First-principles data

At the DD-r2SCANH with spin-orbit coupling level, monoclinic lithium zinc germanate (space group Pc) shows a calculated E_gap of 6.86 eV.
According to r2SCAN+D4, POBr3 (space group Pnma) has an average volume per atom of 28.1 Å3/atom. In experiments on it, the volume is 29.13 Å³/atom (diffraction).
At the DFT (r2SCAN) level, hexagonal AlCu₃Pa₂ (space group P6₃/mmc) shows a density of 11.06 g/cm3, an E_hull (compound itself excluded from the hull) of 47 meV/atom, a cohesive energy of the solid of 4.80 eV per atom and a density of states at the Fermi level of 0.67 per eV per atom.
At the DFT (PBE) level, rhombohedral Ti₄B₆N (space group R3̄m) (spin polarisation off) shows a calculated E_gap of 0.00 eV.
According to DFT (r2SCAN), Nb2Fe3Ga (space group P63/mmc) has a ΔEf of -0.19 eV per atom.
According to r2SCAN+rVV10, monoclinic Rb₆O₂Br₄ (space group C2/c) has a ΔEf of -1.70 eV per atom.
At the DFT (r2SCAN) level, tetragonal CdPd₂Sm₂ (space group P4/mbm) shows a ΔEf of -0.81 eV per atom.
According to G0W0 with the Bethe-Salpeter equation (from r2SCAN), tetragonal LiRb₅O₂S (space group P4/mmm) has a calculated optical bandgap at the G0W0/BSE level of 1.89 eV, a lowest zero-momentum exciton energy EX (G0W0/BSE) of 1.90 eV and a calculated electron–hole binding energy counted in the optical gap E_opt of 0.77 eV.
According to DFT (r2SCAN), rhombohedral CuAsCl (space group R3̄m) has a ΔEf of -0.44 eV per atom.
According to DFT (r2SCAN), orthorhombic AlTi₂Hf (space group Cmcm) has a density of 7.01 g/cm3, an E_hull (compound itself excluded from the hull) of 16 meV/atom, a cohesive energy of the solid of 5.10 eV per atom and a density of states at the Fermi level of 0.53 per eV per atom.
According to DFT (r2SCAN), K2VAs2 (space group Ibam) has a max. atomic moment of 1.35 μB, a saturation magnetization of 0.00 T and a FM stabilisation energy against the most favourable competing order of -1 meV per magnetic atom.
At the DFT (PBEsol) level, hexagonal Sn₃Pb (space group P6̄m2) shows an average volume per atom of 30.3 Å3/atom.